Simulation summary

Zn4SSe2Te [I-42m] (-3% uniaxial strain along [001], other dimensions held) was studied in PBEsol (remark: without LO-TO splitting), where its top optical phonon equals 314 cm⁻¹.
In2AlP3 [P-3m1] (-3% equibiaxial strain in (0001), other strain components zero) was studied in PBEsol, where its density of states within about 0.2 eV of the Fermi level equals 0.449 states/eV per atom, its Drude plasma energy (mean over directions) equals 5.654 eV, its Drude plasma energy (in the basal plane) equals 5.622 eV, its Drude plasma energy (along c) equals 5.718 eV, its resistivity times mean free path, ρλ (mean over directions) equals 11.63 10⁻¹⁶ Ω m² and its resistivity times mean free path, ρλ (in the basal plane) equals 11.63 10⁻¹⁶ Ω m².
Within r2SCAN, Cd3ZnS3Te [P3m1] (+3% (0001) biaxial strain) is found to have a lattice constant a of 4.303 Å, a lattice constant c of 13.50 Å, a density of 4.807 g/cm³, a mean distance to the nearest neighbour of 2.525 Å, a shortest distance from Zn to its first shell of neighbours of 2.325 Å and a longest distance from Zn to its first shell of neighbours of 2.549 Å.
Fr2NaGaCl5F [I4mm] (applied [110]–[001] shear of +3.6%) was studied in PBEsol, where its energy relative to the unstrained cell equals 1.722 meV/atom and its shear stress equals 0.598 GPa.
Within r2SCAN, BaCN2 [R-3m] (+1% equibiaxial strain in (0001), other strain components zero) is found to have a calculated band gap of 3.14 eV.
Within r2SCAN, BeAg2TiSe4 [I-4] (at 2 GPa) is found to have a change in volume of -3.024 %.
Within PBEsol, PtNiGeSi [Pmc2_1] is found to have a bulk modulus of 172 GPa.
Within LDA, calcite CaCO3 [R-3c] (+1.5% biaxial strain in the (10-10) plane) is found to have an energy relative to the unstrained cell of 1.868 meV/atom and a mean in-plane stress, positive in tension of 1.717 GPa.
LaInAlGe2 [P3m1] was studied in HSE06, where its lowest optical phonon at the zone centre (negative if imaginary) equals 81.58 cm⁻¹.
SrBa2Zn2Ga2 [R-3m] was studied in r2SCAN, where its resistivity at 300 K equals 88.0 μΩ cm.
Within PET-OMAD-S (machine-learned potential), Ag2ZnGeSe3S [Cm] is found to have a shear modulus (Hill average) of 18.25 GPa, a Young's modulus (Hill average) of 49.61 GPa, a highest zone-centre vibration of the computed cell of 333.6 cm⁻¹, an energy of mixing from Ag2ZnGeS4 and Ag2ZnGeSe4 in the I-42m structure of 2.407 meV/atom, a Poisson's ratio (Hill average) of 0.359 and a longitudinal speed of sound in a polycrystal of 3.870 km/s.
Within PBEsol, β-PbO2 [P4_2/mnm] (+0.75% strain applied along the [100] axis) (remark: without LO-TO splitting) is found to have a top optical phonon of 613 cm⁻¹. As measured, unstrained PbO2 (P42/mnm) has a highest zone-centre phonon of 653 cm⁻¹ (Raman).
ZrRhPtPd [Pmmm] was studied in PBEsol, where its Poisson's ratio (Hill average) equals 0.293, its longitudinal speed of sound in a polycrystal equals 5.309 km/s, its transverse speed of sound in a polycrystal equals 2.875 km/s and its elastic Debye temperature equals 383.5 K.
Within PBEsol, AlZr6Sn [P-6m2] is found to have a calculated band gap of 0.00 eV.
InAlO2 [Cm] was studied in rVV10, where its energy of formation equals -2.18 eV per atom.
V3Al [P4/mmm] was studied in r2SCAN+SOC, where its volume equals 13.7 Å³ per atom.
Within PET-OMat-S (machine-learned potential), Co4PtNi [P6/mmm] (under 9 GPa pressure) (remark: without LO-TO splitting) is found to have a top optical phonon of 305 cm⁻¹.
Ba2Cu2Cd2S5 [C2/m] was studied in r2SCAN, where its shortest distance from Cu to its first shell of neighbours equals 2.282 Å and its longest distance from Cu to its first shell of neighbours equals 2.298 Å.
Within HSE06, Hf2GaBi3 [P-4m2] (under 3 GPa pressure) is found to have a volume of 23.2 Å³ per atom.
Within HSE06, elpasolite-type Cs2AgInF6 is found to have a calculated smallest direct gap of 4.216 eV.
Within r2SCAN, Ag [Fm-3m] (-0.8% strain applied along the [111] axis) is found to have a volume of 17.2 Å³ per atom. In experiments on unstrained Ag (Fm-3m), the volume is 16.87 Å³/atom (diffraction).
Within PET-OMat-S (machine-learned potential), Rh3Co2 [I4/mmm] is found to have a volume of 12.8 Å³ per atom.
Within PBEsol, chalcopyrite AgGaS2 [I-42d] (+1.5% strain applied along the [001] axis) is found to have an energy relative to the unstrained cell of 0.544 meV/atom and a uniaxial stress, positive in tension of 0.565 GPa.
Within r2SCAN, MgSeO4 [I-4] is found to have a mean electron mass of 0.67 electron masses.